| crystal | space group | theory | remark | result | expt. |
|---|---|---|---|---|---|
| Pm₃Nb₂N₆ | #139 | PBEsol+DMFT at 600 K, paramagnetic | 4f moments left out; 4f levels left out | effective mass enhancement from dynamical mean-field theory 1.03; Sommerfeld parameter γ per f.u. in dynamical mean-field theory (DMFT) 3.4 mJ/(mol K²); equal-time local moment from DMFT 1.525 μ_B; long-lived local magnetic moment (DMFT) 0.06 μ_B; DMFT gap in the paramagnetic phase 0.0 eV | - |
| CaPd3O4 | Pm-3n | PBEsol+DMFT at 600 K, paramagnetic | - | effective mass enhancement from dynamical mean-field theory 1.15; Sommerfeld parameter γ per f.u. in dynamical mean-field theory (DMFT) 3.2 mJ/(mol K²); equal-time local moment from DMFT 0.908 μ_B; long-lived local magnetic moment (DMFT) 0.06 μ_B; DMFT gap in the paramagnetic phase 0.0 eV | band gap 0.12 eV (NaPt3O4-type, optical spectroscopy) |
| cubic BaMoO₃ | - | PBEsol+DMFT at 600 K, paramagnetic | - | effective mass enhancement from dynamical mean-field theory 1.68; Sommerfeld parameter γ per f.u. in dynamical mean-field theory (DMFT) 9.0 mJ/(mol K²); max. local √⟨m_z²⟩ (DMFT) 1.82 μ_B; largest long-lived local moment along one axis in paramagnetic DMFT 0.65 μ_B; DMFT gap in the paramagnetic phase 0.0 eV | - |
| Ru₂O₅ | #15 | r2SCAN+DMFT at 600 K, paramagnetic | - | effective mass enhancement from dynamical mean-field theory 1.29; DMFT gap in the paramagnetic phase 0.0 eV | - |
| Ti₃VGa₂N₂ | #156 | PBEsol+DMFT at 600 K, paramagnetic | - | effective mass enhancement from dynamical mean-field theory 1.27; Sommerfeld parameter γ per f.u. in dynamical mean-field theory (DMFT) 15.8 mJ/(mol K²); equal-time local moment from DMFT 1.92 μ_B; long-lived local magnetic moment (DMFT) 0.40 μ_B; DMFT gap in the paramagnetic phase 0.0 eV | - |
| NaRh2O4 | Pnma | r2SCAN+DMFT at 600 K, paramagnetic | - | effective mass enhancement from dynamical mean-field theory 1.22; Sommerfeld parameter γ per f.u. in dynamical mean-field theory (DMFT) 13.0 mJ/(mol K²); max. local √⟨m_z²⟩ (DMFT) 1.20 μ_B; largest long-lived local moment along one axis in paramagnetic DMFT 0.20 μ_B; DMFT gap in the paramagnetic phase 0.0 eV | - |
| alpha-Sr₂CrO₄ | - | PBEsol+DMFT at 600 K, paramagnetic | - | effective mass enhancement from dynamical mean-field theory 3.48; Sommerfeld parameter γ per f.u. in dynamical mean-field theory (DMFT) 44.2 mJ/(mol K²); max. local √⟨m_z²⟩ (DMFT) 2.31 μ_B; largest long-lived local moment along one axis in paramagnetic DMFT 1.82 μ_B; DMFT gap in the paramagnetic phase 0.0 eV | Sr2CrO4 (I4/mmm): band gap 0.3 eV (film, in-plane optical conductivity) |
| Ba3Nb5O15 | P4/mbm | PBEsol+DMFT at 600 K, paramagnetic | - | effective mass enhancement from dynamical mean-field theory 1.08; Sommerfeld parameter γ per f.u. in dynamical mean-field theory (DMFT) 8.0 mJ/(mol K²); equal-time local moment from DMFT 1.378 μ_B; long-lived local magnetic moment (DMFT) 0.10 μ_B; DMFT gap in the paramagnetic phase 0.0 eV | - |